Relaxed structures from a DFT study of Mg on Y's site in Y3Al5O12 (Ia-3d)

They can include metastable forms and reference structures, such as a clean host or a free molecule. Learned potentials proposed many of the starting structures, and made any amorphous part.

A periodic cell (Al20MgO48Y11, charge -1), relaxed in r2SCAN with forces of up to 0.20 eV/Å left:
80
Lattice="6.0052 6.0052 -6.0052 6.0052 6.0052 6.0052 6.0052 -6.0052 -6.0052" pbc="T T T"
O 11.746 0.619 -10.201
Al 10.598 -0.004 -9.019
O 13.23 2.418 -8.604
O 9.415 1.199 -8.425
Al 12.012 3.014 -7.496
O 8.425 3.34 -7.233
O 7.796 -0.372 -6.62
O 6.615 -4.21 -6.394
O 11.402 1.797 -6.367
O 12.619 4.223 -6.358
Al 9.012 -1.508 -6.014
Y 9.016 1.489 -6.006
Al 9.019 4.494 -6.027
Y 15.034 4.511 -5.999
Al 6.046 5.996 -5.974
O 6.6 1.775 -5.667
O 7.803 5.619 -5.526
O 10.239 -0.38 -5.425
O 13.804 6.37 -5.391
O 8.401 -2.626 -4.791
O 14.417 2.651 -4.786
O 9.623 3.369 -4.803
Y 6.032 -3.048 -4.498
Al 6.005 2.982 -4.514
Y 12.002 3.011 -4.495
O 6.377 -0.598 -4.22
O 12.38 0.61 -4.216
O 11.614 5.411 -4.211
O 8.667 1.193 -3.624
O 15.42 4.797 -3.598
O 9.289 7.204 -3.591
O 4.78 2.386 -3.381
O 7.221 3.484 -3.388
O 13.233 8.393 -3.377
Al 3.019 -3.012 -3.011
Y 4.506 0.002 -3.001
Al 7.515 0.001 -3.009
Y 10.516 -0.004 -3.006
Al 3.013 3.003 -2.997
Al 8.978 3.035 -3.012
Al 10.431 5.995 -3.006
Y 13.516 6.004 -3.002
Al 8.996 8.989 -2.998
Mg 7.51 6.232 -2.78
O 4.8 -2.397 -2.637
O 10.788 2.421 -2.633
O 13.229 3.617 -2.637
O 8.649 -1.212 -2.393
O 2.631 1.213 -2.403
O 9.289 4.809 -2.382
O 6.386 0.599 -1.791
O 5.733 5.417 -1.803
O 11.614 6.59 -1.803
Y 6.036 3.045 -1.534
Al 12.01 3.013 -1.503
Y 12.012 9.008 -1.514
O 8.41 2.614 -1.207
O 3.612 3.362 -1.215
O 9.627 8.646 -1.206
O 4.24 -0.379 -0.618
O 10.242 0.369 -0.58
O 7.799 6.411 -0.586
O 11.405 4.216 -0.362
Al 6.005 0.006 0.001
Y 2.982 1.467 0.041
Al 9.019 1.499 0.01
Y 8.994 4.516 -0.047
Al 6.029 6.01 -0.018
Al 12.005 5.997 -0.01
Al 9.018 7.518 0.011
O 5.406 1.788 0.358
O 6.624 4.217 0.376
O 11.407 10.21 0.367
O 10.225 6.373 0.606
O 9.624 2.64 1.213
Al 6.012 2.994 1.493
O 8.646 4.787 2.403
O 4.785 3.582 2.621
Al 7.509 5.999 3.003
O 6.357 5.383 4.195

A periodic cell (Al20MgO48Y11, atomic moments summing to 0.9 μB), relaxed in r2SCAN with forces of up to 0.12 eV/Å left:
80
Lattice="6.0052 6.0052 -6.0052 6.0052 6.0052 6.0052 6.0052 -6.0052 -6.0052" pbc="T T T"
O 11.725 0.616 -10.201
Al 10.575 -0.002 -9.011
O 13.235 2.45 -8.617
O 9.407 1.202 -8.416
Al 12.007 3.007 -7.496
O 8.415 3.353 -7.23
O 7.792 -0.371 -6.619
O 6.614 -4.218 -6.388
O 11.4 1.787 -6.375
O 12.608 4.222 -6.36
Al 9.009 -1.505 -6.014
Y 9.017 1.492 -6.016
Al 9.018 4.487 -6.015
Y 15.019 4.51 -6.002
Al 6.021 6 -5.984
O 6.605 1.782 -5.657
O 7.785 5.61 -5.465
O 10.238 -0.378 -5.426
O 13.796 6.375 -5.397
O 8.401 -2.627 -4.794
O 14.42 2.647 -4.787
O 9.622 3.365 -4.795
Y 6.024 -3.023 -4.494
Al 6.002 2.997 -4.523
Y 12.007 3.006 -4.503
O 6.379 -0.602 -4.224
O 12.372 0.613 -4.212
O 11.614 5.409 -4.211
O 8.643 1.209 -3.616
O 15.412 4.8 -3.603
O 9.299 7.197 -3.619
O 4.794 2.393 -3.383
O 7.232 3.556 -3.4
O 13.228 8.396 -3.374
Al 3.012 -3.01 -3.009
Y 4.508 -0.002 -3.006
Al 7.505 -0.001 -3.005
Y 10.512 0 -3.006
Al 3.012 3.008 -3.003
Al 8.994 3.024 -3.01
Mg 7.506 6.02 -2.979
Al 10.448 6.004 -3.007
Y 13.515 6.004 -3.007
Al 8.99 8.986 -3.001
O 4.792 -2.395 -2.628
O 10.784 2.419 -2.631
O 13.228 3.613 -2.637
O 8.645 -1.207 -2.395
O 2.633 1.217 -2.406
O 9.3 4.81 -2.393
O 6.378 0.601 -1.787
O 5.716 5.385 -1.813
O 11.614 6.599 -1.801
Y 6.022 3.022 -1.513
Al 12.012 3.008 -1.503
Y 12.005 9.001 -1.51
O 8.401 2.626 -1.218
O 3.612 3.372 -1.222
O 9.621 8.643 -1.217
O 4.22 -0.376 -0.61
O 10.236 0.376 -0.584
O 7.789 6.396 -0.558
O 11.4 4.217 -0.373
Al 5.999 0.002 0.003
Y 2.988 1.49 0.016
Al 9.007 1.504 0.003
Y 8.992 4.515 -0.02
Al 6.026 6.009 -0.026
Al 12.004 6.001 -0.009
Al 9.015 7.518 0.001
O 5.395 1.786 0.367
O 6.615 4.216 0.377
O 11.399 10.221 0.362
O 10.226 6.379 0.604
O 9.618 2.632 1.216
Al 6.007 2.995 1.497
O 8.638 4.787 2.4
O 4.777 3.583 2.625
Al 7.51 6.005 2.999
O 6.367 5.391 4.206

A periodic cell (Al20MgO48Y11, charge +1, net moment 2 μB), relaxed in DD-RSH-CAM with forces of up to 0.20 eV/Å left:
80
Lattice="6.0052 6.0052 -6.0052 6.0052 6.0052 6.0052 6.0052 -6.0052 -6.0052" pbc="T T T"
O 11.863 0.563 -10.076
Al 10.514 0.048 -9.099
O 9.391 1.219 -8.464
O 13.268 2.693 -8.531
Al 11.872 3.079 -7.412
O 8.436 3.335 -7.236
O 7.801 -0.355 -6.597
O 6.588 -4.216 -6.358
O 11.399 1.798 -6.35
O 12.57 4.238 -6.329
Al 9.043 4.48 -6.058
Al 9.011 -1.498 -6.011
Y 8.992 1.494 -5.997
Y 15.018 4.499 -5.998
Al 6.039 5.989 -6.005
Al 11.998 6.013 -5.984
O 6.591 1.795 -5.641
O 7.825 5.599 -5.498
O 10.235 -0.363 -5.432
O 13.8 6.371 -5.416
O 8.434 -2.636 -4.792
O 14.433 2.658 -4.793
O 9.596 3.365 -4.807
Y 5.99 -2.968 -4.553
Al 5.994 3.004 -4.508
Y 12.008 3.03 -4.469
O 6.361 -0.602 -4.225
O 12.351 0.612 -4.154
O 11.615 5.437 -4.192
O 8.641 1.206 -3.592
O 15.398 4.816 -3.618
O 9.249 7.188 -3.601
Mg 7.717 5.648 -3.502
O 4.802 2.403 -3.362
O 7.201 3.615 -3.381
O 13.228 8.414 -3.377
Y 4.489 0.017 -3.032
Al 7.497 -0.008 -3.019
Y 10.507 0.029 -2.959
Al 3.015 3.013 -3.003
Al 9.006 3.011 -3.006
Al 10.447 6.025 -2.99
Y 13.492 6.014 -2.997
O 4.791 -2.409 -2.658
O 10.797 2.417 -2.631
O 13.226 3.6 -2.637
O 9.311 4.798 -2.452
O 8.625 -1.237 -2.425
O 2.636 1.221 -2.406
O 6.371 0.584 -1.802
O 11.621 6.607 -1.801
O 5.496 5.367 -1.712
Y 6.053 2.905 -1.504
Al 12.016 3.002 -1.503
Y 12.032 9.004 -1.495
O 8.403 2.624 -1.219
O 3.622 3.391 -1.219
O 9.621 8.645 -1.219
O 4.229 -0.369 -0.616
O 10.235 0.363 -0.532
O 7.739 6.4 -0.5
O 11.423 4.217 -0.38
Y 8.969 4.538 -0.063
Y 3 1.499 -0.009
Al 9.004 1.507 0.003
Al 11.995 6.015 -0.016
Al 8.995 7.516 -0.007
Al 6.045 6.04 0.116
O 6.595 4.208 0.346
O 5.407 1.784 0.371
O 11.425 10.228 0.37
O 10.208 6.371 0.573
O 9.617 2.646 1.195
Al 6.027 2.999 1.486
O 8.634 4.803 2.411
O 4.823 3.581 2.628
Al 3.121 2.984 2.971
Al 8.997 3.008 2.977
Al 7.51 6.006 3.027
O 6.36 5.409 4.218

A periodic cell (Al20MgO48Y11, charge +1, atomic moments summing to 1.7 μB), relaxed in DD-RSH-CAM:
80
Lattice="6.0052 6.0052 -6.0052 6.0052 6.0052 6.0052 6.0052 -6.0052 -6.0052" pbc="T T T"
O 11.867 0.569 -10.075
Al 10.516 0.051 -9.1
O 9.388 1.218 -8.459
O 13.266 2.689 -8.533
Al 11.871 3.079 -7.413
O 8.432 3.333 -7.237
O 7.801 -0.356 -6.602
O 6.589 -4.213 -6.352
O 11.395 1.799 -6.346
O 12.57 4.236 -6.326
Al 9.043 4.481 -6.06
Al 9.012 -1.499 -6.008
Y 8.996 1.491 -5.993
Y 15.014 4.5 -5.997
Al 6.039 5.99 -6.007
Al 11.999 6.011 -5.985
O 6.597 1.796 -5.646
O 7.825 5.602 -5.498
O 10.236 -0.362 -5.427
O 13.799 6.371 -5.413
O 8.429 -2.642 -4.795
O 14.43 2.66 -4.794
O 9.599 3.365 -4.808
Y 5.989 -2.963 -4.545
Al 5.994 3.004 -4.511
Y 12.009 3.028 -4.463
O 6.36 -0.603 -4.225
O 12.348 0.614 -4.153
O 11.617 5.433 -4.191
O 8.643 1.205 -3.594
O 15.401 4.816 -3.622
O 9.25 7.19 -3.603
Mg 7.717 5.65 -3.5
O 4.804 2.399 -3.362
O 7.2 3.62 -3.383
O 13.226 8.409 -3.374
Y 4.491 0.018 -3.035
Al 7.499 -0.01 -3.018
Y 10.506 0.024 -2.965
Al 3.016 3.013 -3.005
Al 9.005 3.011 -3.007
Al 10.448 6.025 -2.989
Y 13.497 6.013 -3.002
O 4.789 -2.405 -2.659
O 10.795 2.412 -2.629
O 13.228 3.604 -2.634
O 8.629 -1.236 -2.419
O 2.639 1.221 -2.398
O 9.31 4.797 -2.448
O 6.369 0.591 -1.804
O 11.627 6.611 -1.802
O 5.495 5.361 -1.714
Y 6.056 2.908 -1.507
Al 12.015 3.002 -1.501
Y 12.029 9.007 -1.497
O 8.401 2.624 -1.22
O 3.626 3.39 -1.22
O 9.623 8.646 -1.218
O 4.229 -0.368 -0.622
O 10.235 0.363 -0.538
O 7.739 6.396 -0.505
O 11.418 4.216 -0.375
Y 8.966 4.538 -0.063
Y 3.001 1.499 -0.006
Al 9.004 1.507 0.004
Al 11.995 6.015 -0.017
Al 8.993 7.515 -0.009
Al 6.045 6.04 0.116
O 6.596 4.206 0.345
O 5.404 1.784 0.369
O 11.421 10.23 0.369
O 10.207 6.368 0.574
O 9.623 2.65 1.193
Al 6.025 2.998 1.489
O 8.635 4.804 2.41
O 4.822 3.585 2.632
Al 3.118 2.984 2.971
Al 8.996 3.006 2.975
Al 7.51 6.008 3.027
O 6.357 5.406 4.217
